crystal	symmetry	system	method	result	expt.
CsCl-type InPd	-	-	DFT-PBEsol	K0 137 GPa	-
marcasite-type RuN₂	-	-	DFT-r2SCAN	average formation energy E_f for a vacancy set 1.60 eV	-
IrSr	R-3m	-	r2SCAN+rVV10	largest atomic magnetic moment 0.59 Bohr magnetons; μ0M 0.00 T; magnitude of the spin polarisation P at the Fermi energy 0.00 %; energy of the lowest non-ferromagnetic order relative to the ferromagnetic state -5 meV per magnetic atom	-
ordered CdTe₀.₂₅Se₀.₇₅	P-43m	interstitial iron (Feᵢ)	r2SCAN+rVV10	excess volume of the cell with one added Fe atom over the pristine cell 16.0 Å³; total magnetic moment of the cell with one extra Fe atom relative to the pristine cell 2.52 Bohr magnetons	-
Ba₂GeSe₄	Pnma	-	r2SCAN+rVV10	volume 30.4 A^3/atom	Ba2GeSe4 (P21/m): volume = 30.72 Å³/atom (diffraction)
PtCoO₂	R-3m	-	DFT-r2SCAN	E_form -1.08 eV/atom	-
SnSr₆O₈	Fm-3m	-	DFT-r2SCAN	net magnetization 0.00 μB/atom	-
Re₂VO₉	Cmc2₁	-	r2SCAN+rVV10	E_form -1.93 eV/atom	-